| formula | space group | system | functional | result | experimental value |
|---|---|---|---|---|---|
| zinc silicon nitride | R3m, No. 160 | - | GW (G₀W₀@PBE) | calculated band gap 2.0 eV | - |
| Sr3Zr3Sn2C2 | P-4m2 | - | RPBE | density of states within about 0.2 eV of the Fermi level 0.627 states/eV per atom | - |
| Zn4S3O | Cm, No. 8 | under biaxial strain of +2.4% in the (010) plane | PBEsol+D3 | volume 18 Å³ per atom | - |
| TaBiPb2O6 | Amm2, No. 38 | under biaxial strain of -1.5% in the (001) plane | GGA-PBEsol | electron effective mass 0.52 electron masses | - |
| Pt4GeSi3 | Pm, No. 6 | +1% axial strain in the [010] direction | PET-MAD-S 1.6 (machine-learned potential) | volume 16 Å³ per atom | - |
| Cd2Ni4Gd | I4/mcm, No. 140 | - | PBE+U | largest spin moment on one atom 6.920 μB | - |
| 1T-tantalum disulfide | - | - | PBE+D3(BJ) | volume 18 Å³ per atom | TaS2 (Fmm2): volume 35.06 Å³/atom (diffraction) |
| SnTiPbBaO6 | P4_2/mmc, No. 131 | - | GGA-PBE | energy relative to the F-43m order 1.183 meV/atom | - |